Computed values

According to DFT-r2SCAN, Zn3Hg3Se2Te4 [Cm] has a cell parameter a of 16.16 Å, a cell parameter along the b axis of 4.363 Å and a c-axis length of 10.54 Å. According to DFT-r2SCAN, Cu substituting for Pd (site 4 of 4) in AuPd8Y3 [Cm] (1 out of 24) (remark: doubtful: the cells may differ in a second way, such as a distortion that only some of them made, so their differences needn't come from the stated change) has a cell parameter a of 9.154 Å and a cell parameter along the b axis of 5.366 Å. According to r2SCAN+rVV10, MoNbTi2Se8 [Cm] has a cell parameter a of 26.39 Å, a cell parameter along the b axis of 3.420 Å and a c-axis length of 5.986 Å. According to DFT-PBEsol, As substituting for Sn (next to 4 Si) in Si2GeSn [P1] (1 out of 8) has a cell parameter a of 4.071 Å, a cell parameter along the b axis of 6.607 Å, a c-axis length of 7.589 Å, an average nearest-neighbor distance at the 4-coordinate dopant site of 2.404 Å and a relative change in mean atomic volume of -1.544 %. At the DFT-r2SCAN level, Sc substituting for W in WO2 (tungsten dioxide) [Fm-3m] (1 out of 8) shows a cell parameter a of 4.914 Å, an average nearest-neighbor distance at the 8-coordinate dopant site of 2.229 Å and a relative change in mean atomic volume of 0.653 %. At the DFT-r2SCAN level, Na substituting for Sn in rutile SnO2 [P42/mnm] (25% Na) shows a cell parameter a of 4.840 Å, a c-axis length of 3.294 Å, an average nearest-neighbor distance at the 6-coordinate dopant site of 2.241 Å and a relative change in mean atomic volume of 6.344 %. According to DFT-r2SCAN, Al substituting for Sn in ZnSnSb2 [I-42d] (1 in 8) has a cell parameter a of 6.273 Å, a c-axis length of 12.65 Å, an average nearest-neighbor distance at the 4-coordinate dopant site of 2.686 Å and a relative change in mean atomic volume of -1.452 %. At the DFT-PBEsol level, Sb substituting for Mn in L21 Fe2MnSi (1 out of 8) shows a cell parameter a of 5.564 Å, an average nearest-neighbor distance at the 8-coordinate dopant site of 2.451 Å and a relative change in mean atomic volume of 2.438 %. According to DFT-PBEsol, monoclinic AlNbO4 [C2/m] has a cell parameter a of 12.15 Å, a cell parameter along the b axis of 3.767 Å and a c-axis length of 6.471 Å. Experiment gives it a = 12.156, b = 3.735, c = 6.489 Å (X-ray powder diffraction, on the paper's own axes). According to DFT-r2SCAN, Si substituting for Sb in TlCs2Sb [Imm2] (1 out of 9) has a cell parameter a of 4.658 Å, a cell parameter along the b axis of 6.379 Å, a c-axis length of 12.25 Å, an average nearest-neighbor distance at the 2-coordinate dopant site of 2.670 Å and a relative change in mean atomic volume of -0.862 %. According to DFT-r2SCAN, W substituting for Hf in Ga5RuHf [P4/mmm] (1 out of 4) has a cell parameter a of 4.232 Å, a c-axis length of 6.505 Å, an average nearest-neighbor distance at the 14-coordinate dopant site of 2.973 Å and a relative change in mean atomic volume of -0.346 %. At the DFT-r2SCAN level, P substituting for Ge (site 1 of 2) in GeSi3 [P-4m2] (1 in 12) shows a cell parameter a of 3.894 Å, a c-axis length of 16.29 Å, an average nearest-neighbor distance at the 4-coordinate dopant site of 2.345 Å and a relative change in mean atomic volume of -0.682 %. According to DFT-PBEsol, a (110) thin film of CdO (cadmium oxide) (~11 Å thick) has a cell parameter a of 4.695 Å, a cell parameter along the b axis of 10.76 Å, a ⟨dNN⟩ of 2.197 Å and a thickness d from the bottommost to the topmost atom of 8.602 Å. At the DFT-r2SCAN level, Si substituting for Ga (site 2 of 3) in Al5Ga3Sb8 [R3m] (with 11.1% silicon) shows a cell parameter a of 4.368 Å, a c-axis length of 85.15 Å, an average nearest-neighbor distance at the 4-coordinate dopant site of 2.645 Å and a relative change in mean atomic volume of 0.270 %. At the DFT-r2SCAN level, Hf substituting for Ta (next to 4 Ga, 8 Ta and 3 Zr) in Ga2Ta3Zr [Fmm2] (1 out of 18) shows a cell parameter a of 5.169 Å, a cell parameter along the b axis of 9.102 Å, a c-axis length of 8.966 Å, an average nearest-neighbor distance at the 15-coordinate dopant site of 3.126 Å and a relative change in mean atomic volume of 0.556 %. At the DFT-r2SCAN level, Sb substituting for As in Ga4NPAs2 [Amm2] (1 out of 8) shows a cell parameter a of 3.801 Å, a cell parameter along the b axis of 7.561 Å, a c-axis length of 10.75 Å, an average nearest-neighbor distance at the 4-coordinate dopant site of 2.557 Å and a relative change in mean atomic volume of 1.734 %. At the DFT-r2SCAN level, CdGeTeO6 [P312] shows a cell parameter a of 5.050 Å and a c-axis length of 4.876 Å. At the r2SCAN+D3(BJ) level, P substituting for S (site 1 of 5) in V2W2S5Se3 [P3m1] (with 6.67% phosphorus) shows a cell parameter a of 3.242 Å, a c-axis length of 24.75 Å, an average nearest-neighbor distance at the 3-coordinate dopant site of 2.268 Å and a relative change in mean atomic volume of 0.509 %. According to DFT-r2SCAN, Bi substituting for Y (next to 2 As and 4 Se) in Y4AsSe3 [I4/mmm] (1 out of 16) has a cell parameter a of 5.827 Å, a c-axis length of 11.69 Å, an average nearest-neighbor distance at the 6-coordinate dopant site of 3.146 Å and a relative change in mean atomic volume of 2.944 %. According to DFT-r2SCAN, Ag substituting for Zn in ilmenite-type ZnSiO3 [R-3] (1 in 8) has a cell parameter a of 4.762 Å, a c-axis length of 13.97 Å, an average nearest-neighbor distance at the 3-coordinate dopant site of 2.131 Å and a relative change in mean atomic volume of 2.060 %. According to DFT-HSE06, an atomically thin sheet of Pt3TeS4Se has a cell parameter a of 6.274 Å and a thickness d from the bottommost to the topmost atom of 2.713 Å. According to DFT-r2SCAN, an atomically thin sheet of Th2S2SeH2 has a cell parameter a of 4.033 Å and a thickness d from the bottommost to the topmost atom of 7.289 Å. At the DFT-r2SCAN level, Sb substituting for Si (next to 6 Ni, 1 Ru and 6 Si) in Ni3RuSi4 [R3] (1 out of 16) shows a cell parameter a of 6.395 Å, a c-axis length of 8.022 Å, an average nearest-neighbor distance at the 13-coordinate dopant site of 2.715 Å and a relative change in mean atomic volume of 2.726 %. At the DFT-r2SCAN level, Cu3FrS2 [P-3m1] shows a cell parameter a of 5.342 Å and a c-axis length of 6.879 Å.